DFT results

Task: estimate the r2SCAN+rVV10 result for La4GeBiTe2 in P2/m.
Answer: plasma frequency 3.08 eV, rms Fermi velocity 6.43 ×10⁵ m/s, resistivity times mean free path 33.6 ×10⁻¹⁶ Ω m², lowest plasma frequency 2.99 eV, highest plasma frequency 3.15 eV and resistivity times mean free path along best axis 32.7 ×10⁻¹⁶ Ω m²

Task: estimate the r2SCAN+rVV10 result for La<sub>2</sub>Te<sub>5</sub> in Cmcm.
Answer: absorption of a small sphere in water (400 to 700 nm) 22 μm²/μm³ and absorption of a small sphere in water (700 to 1350 nm) 4.2 μm²/μm³

Q: What does DFT-r2SCAN give for roterbärite (BiCuPdSe<sub>3</sub>)?
A: The volume is 23 Å³/atom.
When it is measured, the volume is 22.66 Å³/atom (diffraction).

Q: What does r2SCAN shifted to the HSE06 gap give for Bi<sub>2</sub>O<sub>9</sub>Sr<sub>4</sub> in P2<sub>1</sub>/c?
A: The refractive index at 589 nm (along b) is 2.18, the refractive index at 589 nm (at 39° from c) is 2.19 and the refractive index at 589 nm (at 14° from a) is 2.22.

Task: estimate the DFT-r2SCAN result for CuGa<sub>2</sub>Y<sub>2</sub> in P4/mbm.
Answer: resistivity times mean free path along worst axis 20.8 ×10⁻¹⁶ Ω m² and spin polarisation of current 1 %

Task: estimate the r2SCAN+rVV10 result for C<sub>26</sub>H<sub>12</sub>N<sub>4</sub>S<sub>2</sub> in P-1.
Answer: formation energy 0.2 eV/atom

Task: estimate the DFT-r2SCAN result for Ba5Sr4In4 in I4/m.
Answer: electrons outside the atoms per formula unit 0.24

Task: estimate the GW (G0W0@r2SCAN) result for HfO<sub>6</sub>PdSr<sub>2</sub> in P2<sub>1</sub>/c.
Answer: calculated least direct gap 3.20 eV, quasiparticle weight at valence top 0.74, quasiparticle weight at conduction bottom 0.76, calculated band gap with spin-orbit coupling 3.16 eV and calculated least direct gap with spin-orbit coupling 3.19 eV

Task: estimate the r2SCAN+rVV10 result for Br<sub>6</sub>Fr<sub>2</sub>LiSb in Fm-3m.
Answer: nearest neighbours (Li–Br) 2.73 Å, nearest neighbours (Sb–Br) 2.79 Å and nearest neighbours (Fr–Br) 3.91 Å

Task: estimate the DFT-r2SCAN result for TaRu4Ga3 in I4/mmm.
Answer: bulk modulus 244 GPa

Task: estimate the DFT-HSE06 result for FeIrO<sub>4</sub> in P2/c.
Answer: calculated band gap 0.0 eV

Q: What does GW (G0W0@r2SCAN) give for CuS<sub>2</sub>Tb in P2<sub>1</sub>/c?
A: The quasiparticle weight at valence top is 0.73 and the quasiparticle weight at conduction bottom is 0.79.

Task: estimate the r2SCAN+U shifted to the HSE06 gap result for CLi<sub>2</sub>MnO<sub>7</sub>S in P2<sub>1</sub>/m.
Answer: onset of direct absorption at 1 per μm 6.22 eV, calculated onset above band gap 0.42 eV, onset of direct absorption at 10 per μm 7.63 eV, direct absorption at 589 nm 0.00 per μm and efficiency of an ideal solar cell 0.5 μm thick by direct absorption 0.0 %

Task: estimate the DFT-r2SCAN result for Ca<sub>2</sub>CoRhSn<sub>4</sub> in Amm2.
Answer: elastic constant (C44) 36.9 GPa, elastic constant (C55) 40.2 GPa and elastic constant (C66) 68.1 GPa

Task: estimate the DFT-r2SCAN result for La6Zn7 in R-3m.
Answer: permittivity at 633 nm (ε1) -16 and permittivity at 633 nm (ε2) 24

Q: What does DFT-r2SCAN give for AgCu<sub>3</sub>P<sub>4</sub>Sr<sub>2</sub> in P-4m2 (remark: metallic, and in good metals electrons carry most of the heat)?
A: The bulk over shear modulus is 2.42, the longitudinal sound speed is 4.97 km/s, the transverse sound speed is 2.57 km/s, the mean sound speed is 2.87 km/s, the Debye temperature is 329 K and the minimum lattice thermal conductivity is 0.83 W/(m K).

Q: What does DFT-r2SCAN give for BiIn<sub>2</sub>O<sub>8</sub>Te in Cmmm?
A: The unscreened plasma energy of free electrons is 2.57 eV, the least unscreened plasma energy over polarisations is 0.57 eV, the lowest plasmon is 1.75 eV, the interband onset is 2.03 eV, the width of clear window above plasmon is 0.28 eV and the sunlight absorbed by an opaque piece is 74 %.

Task: estimate the DFT-r2SCAN result for the 121Sb nuclear gamma resonance (NGR) spectrum of Ba<sub>5</sub>Sb in C2/m.
Answer: isomer shift against InSb (Sb) 0.86 mm/s, quadrupole coupling (Sb) 4.81 mm/s, field gradient Vzz (Sb) -11.0 ×10²¹ V/m² and field gradient's asymmetry (Sb) 0.56

Q: What does DFT-HSE06 give for KSrGeCl5 in C2/c?
A: The calculated least direct gap is 4.93 eV and the calculated band gap with spin-orbit coupling is 4.88 eV.

Task: estimate the DFT-r2SCAN result for K<sub>3</sub>Na<sub>2</sub>O<sub>6</sub>Os in C2/m.
Answer: electron mass (along a) 1.9 m_e, electron mass (along b) 2.3 m_e and electron mass (normal to the ab plane) 26 m_e

Task: estimate the r2SCAN+rVV10 result for La<sub>4</sub>Te<sub>5</sub>Y in I4/m.
Answer: states at the Fermi level 0.68 per eV per atom

Q: What does DFT-r2SCAN give for HgNa<sub>2</sub>O<sub>8</sub>S<sub>2</sub> in C2/c?
A: The electron mass (at 3° from the normal to the bc plane) is 0.49 m_e, the electron mass (along b) is 0.82 m_e and the electron mass (at 3° from c) is 0.97 m_e.

Task: estimate the DFT-r2SCAN result for BLaNi<sub>2</sub>Ru in P4/mmm.
Answer: permittivity at 633 nm (ε1) 13 and permittivity at 633 nm (ε2) 24

Task: estimate the DFT-r2SCAN result for Ti4PdAu in P4/mmm.
Answer: nearest neighbours (Ti–Pd) 2.73 Å, nearest neighbours (Ti–Ti) 2.80 Å and nearest neighbours (Ti–Au) 2.83 Å